DFT (PBE) gives CsRbLu2Se4 (P-1) (P-1 order) (remark: doubtful) a mean electron effective mass of 0.48 electron masses.

PET-OMat-S (machine-learned potential) gives SnAuYMg (F-43m, No. 216) a shear modulus (Hill average) of 14.58 GPa, a Young's modulus (Hill average) of 40.75 GPa, an elastic constant C11 of 81.91 GPa, an elastic constant C12 of 58.45 GPa, an elastic constant C44 of 16.86 GPa and a Poisson's ratio (Hill average) of 0.398.

DFT (r2SCAN) gives BiSnSbSe4 (R3m, No. 160) (-1% strain applied along the [0001] axis) a density of states within about 0.2 eV of the Fermi level of 0.345 states/eV per atom, an energy relative to the unstrained cell of 0.149 meV/atom and a uniaxial stress, positive in tension of -0.166 GPa.

PET-OMat-S+D3(BJ) (machine-learned potential) gives ordered Hf0.5Zr0.5Se2 (P-3m1, No. 164) (+1.5% (0001) biaxial strain) a lowest optical phonon at the zone centre (negative if imaginary) of 28.43 cm⁻¹.

DFT (LDA) predicts that Co6TiGe6 (P6/mmm, No. 191) has a theoretical band gap of 0.00 eV.

DFT (r2SCAN) predicts that TiNbO4 (Cmmm) (-2.25% uniaxial strain along [100], other dimensions held) has a density of states within about 0.2 eV of the Fermi level of 0.541 states/eV per atom, an energy relative to the unstrained cell of 9.648 meV/atom and a uniaxial stress, positive in tension of -12.81 GPa.

SevenNet-l3i5 (machine-learned potential) gives CuRh (P-6m2, No. 187) a shear modulus (Hill average) of 61.00 GPa, a Young's modulus (Hill average) of 165.9 GPa, an elastic constant C11 of 306.1 GPa, an elastic constant C12 of 179.7 GPa, an elastic constant C13 of 127.7 GPa and an elastic constant C33 of 302.9 GPa.

PBE+U gives VCr3F12 (I4/mmm) a volume of 14.8 Å³ per atom.

EAM (force field) predicts that AlNiAg (R3m, No. 160) (remark: doubtful: it relaxed to a cell whose proportions differ from the given one's by over 8%; without LO-TO splitting) has a highest zone-center phonon frequency of 262 cm⁻¹.

DFT (PBE) predicts that GaPtMn (P6_3/mmc, No. 194) (-2.4% (0001) biaxial strain) has a density of states within about 0.2 eV of the Fermi level of 0.529 states/eV per atom, a spin polarisation near the Fermi level of -39.94 % and a largest spin moment on one atom of 3.141 μB.

DFT (LDA) predicts that Ti2Sn2SSe7 (P3m1, No. 156) (+0.8% strain applied along the [11-20] axis) has a theoretical band gap of 0.00 eV.

PET-OMat-S (machine-learned potential) predicts that SrCd2Sb2 (P-3m1) has a volume of 31.5 Å³ per atom. Experiment gives SrCd2Sb2 (P-3m1) a volume of 30.04 Å³/atom (diffraction).

SevenNet-l3i5 (machine-learned potential) predicts that SnCdHf4C2 (P-6m2, No. 187) has a shear modulus (Hill average) of 47.78 GPa, a Young's modulus (Hill average) of 125.3 GPa, an elastic constant C11 of 182.3 GPa, an elastic constant C12 of 82.38 GPa, an elastic constant C13 of 75.49 GPa and an elastic constant C33 of 166.9 GPa.

SCAN gives rhombohedral elemental antimony (R-3m, No. 166) (-1% (0001) biaxial strain) (remark: doubtful) a density of states within about 0.2 eV of the Fermi level of 0.087 states/eV per atom.

DFT (PBEsol) predicts that Nb3Li2S6Te (Amm2, No. 38) has a density of states within about 0.4 eV of the Fermi level of 0.329 states/eV per atom.

rev-vdW-DF2 gives ordered WSe0.75Te1.25 (Pm, No. 6) a formation energy of -0.22 eV per atom.

PBE+U gives PdMn3O7 (P21/m) a largest spin moment on one atom of 3.400 μB.

PBE+D3(BJ) predicts that GeCP2H5I3 (Amm2, No. 38) (remark: doubtful: it includes the strain energy of another functional's geometry) has a formation energy of 0.03 eV per atom.

PBEsol+D3(BJ) gives aluminium nitride (AlN) (-1.6% (0001) biaxial strain) a volume of 10.1 Å³ per atom. Measurements on unstrained AlN (P63mc) find a volume of 10.43 Å³/atom (diffraction).

revPBE gives cadmium monoxide (CdO) (F-43m, No. 216) a shear modulus (Hill average) of 19.11 GPa, a Young's modulus (Hill average) of 53.33 GPa, an elastic constant C11 of 96.36 GPa, an elastic constant C12 of 78.88 GPa and an elastic constant C44 of 32.04 GPa.

DFT (PBEsol) gives TaWN2 (Pmm2) (+0.5% biaxial strain in the (010) plane) a volume of 10.4 Å³ per atom.

DFT (PBE) predicts that SnAg2BaSe4 (I222, No. 23) (+1.5% strain applied along the [001] axis) has a lattice constant a of 7.134 Å, a lattice constant b of 7.655 Å, a lattice constant c of 8.699 Å, a density of 5.506 g/cm³, a mean distance to the nearest neighbour of 2.682 Å and a shortest distance from Ag to its first shell of neighbours of 2.565 Å. Experimentally, SnAg2BaSe4 (I222) has a = 7.116, b = 7.499, c = 8.337 Å (on the paper's own axes). Experimentally, unstrained SnAg2BaSe4 (orthorhombic, I222) has a density of 5.88 g/cm³ (X-ray density).

DFT (PBE) predicts that NbZrPb2O6 (P4/mmm, No. 123) (-1.5% strain applied along the [001] axis) has a volume of 14.1 Å³ per atom.

DFT (PBE) predicts that ordered Zr0.5Hf0.5S2 (P3m1, No. 156) (remark: doubtful: it includes the strain energy of another functional's geometry) has a formation energy of -1.62 eV per atom.

DFT (PBE) predicts that K3S2O (P3, No. 143) (+0.8% (0001) biaxial strain) has a theoretical band gap of 1.43 eV.

GFN1-xTB (tight binding) gives Ga2AlAs3 (Cm) a volume of 23.2 Å³ per atom.

DFT (PBE) gives GaP (R-3m) a volume of 21.4 Å³ per atom. Measurements on GaP (F-43m) find a volume of 20.24 Å³/atom (diffraction).

PET-OMat-S (machine-learned potential) gives MnSr2S4 (I4/mmm, No. 139) (+1.2% (001) biaxial strain) an energy relative to the unstrained cell of 1.741 meV/atom and a mean in-plane stress, positive in tension of 1.000 GPa.

MACE-MPA-0 (machine-learned potential) predicts that rock-salt CsBr (Fm-3m) (-1.5% biaxial strain in the (001) plane) has a lowest optical phonon at the zone centre (negative if imaginary) of 68.00 cm⁻¹.

DFT (PBE) predicts that germanium (Ge) has a shear modulus (Hill average) of 44.21 GPa, a Young's modulus (Hill average) of 106.5 GPa, an elastic constant C11 of 104.5 GPa, an elastic constant C12 of 37.86 GPa, an elastic constant C44 of 53.40 GPa and a Poisson's ratio (Hill average) of 0.205. In experiments on it, the shear modulus is 54.8 GPa, the Young's modulus is 131.9 GPa (298 K), the C11 is 131.5 GPa (298 K), the C12 is 48.3 GPa (single crystal, 298 K), the C44 is 67.1 GPa (at room temperature, by ultrasonic waves, on a single crystal) and the Poisson's ratio is 0.207 (isotropic average of measured elastic constants).

DFT (r2SCAN) predicts that 2H-carborundum (-0.5% strain applied along the [0001] axis) has a mean electron effective mass of 0.35 electron masses. Experimentally, unstrained SiC (phase not stated) has an electron mass of 0.6 m_e (mean value).

DFT (PBEsol) gives cadmium osmate (Cd2Os2O7) (Fd-3m, No. 227) (-1% strain applied along the [111] axis) a density of states within about 0.4 eV of the Fermi level of 0.556 states/eV per atom, an energy relative to the unstrained cell of 1.031 meV/atom and a uniaxial stress, positive in tension of -2.515 GPa.